With GGA-PBEsol, we obtain for KUCuS3 in Cmcm a volume of 22.7 Å³ per atom. When it is measured, the volume is 23.66 Å³/atom (293 K, diffraction).

Calculations on BaNiCu2 in R3m with HSE (remark: doubtful: it includes the strain energy of another functional's geometry) yield a formation energy of 0.00 eV per atom.

Calculations on LiCuSe in P63/mmc with GGA-PBEsol yield a calculated band gap of 0.46 eV.

With GGA-PBEsol, we obtain for NiFe2Se4 in C2/m (-1.5% biaxial strain in the (001) plane) a density of states within about 0.2 eV of the Fermi level of 0.763 states/eV per atom, a spin polarisation near the Fermi level of 2.83 %, a largest spin moment on one atom of 0.708 μB, an energy relative to the unstrained cell of 4.316 meV/atom and a mean in-plane stress, positive in tension of -3.056 GPa.

Calculations on Mn3Fe2Ni in I4/mmm with SevenNet-l3i5 (machine-learned potential) (remark: without LO-TO splitting) yield a highest zone-center phonon of 260 cm⁻¹.

With GGA-PBEsol, we obtain for V3CP in Cmcm (-0.5% biaxial strain in the (001) plane) a volume of 11.0 Å³ per atom.

With HISS, we obtain for C4H5N3Se in P-1 (at 4.5 GPa) a calculated band gap of 4.41 eV.

Calculations on Sr3Al3Si2SbO14 in P321 with GGA-PBEsol yield an electron effective mass of 0.48 electron masses.

Calculations on Sc6RuTe2 in P-62m with r²SCAN (remark: doubtful: the cells may differ in a second way, such as a distortion that only some of them made, so their differences needn't come from the stated change) yield a density of states within about 0.2 eV of the Fermi level of 0.978 states/eV per atom.

With HSE03, we obtain for Ca2RuIrO6 in C2/m (remark: doubtful) a largest spin moment on one atom of 1.576 μB.

Calculations on BaSrAg2Te2F2 in P4mm with r²SCAN yield a calculated smallest direct gap of 1.907 eV.

Calculations on SiCl3 in R-3 (+1.5% shear strain between [1-100] and [11-20]) with r2SCAN+D3(BJ) (remark: doubtful) yield a hole mass (harmonic mean over directions) of 2.322 m_e.

Calculations on MgCd2ZnSe4 in P1 with SCAN (remark: doubtful: it includes the strain energy of another functional's geometry) yield a formation energy of -0.89 eV per atom.

Calculations on HfTiP in P-62m (-1% uniaxial strain along [11-20]) with GGA-PBEsol yield a volume of 15.6 Å³ per atom.

With WC, we obtain for Pb3CdSe4 in I4/mmm (at 2 GPa) a volume of 26.6 Å³ per atom.

With PBEsol+D3(BJ), we obtain for LaSO in Cmce (-3.6% biaxial strain in the (010) plane, other dimensions held) (remark: doubtful) a hole mass (harmonic mean over directions) of 0.993 m_e.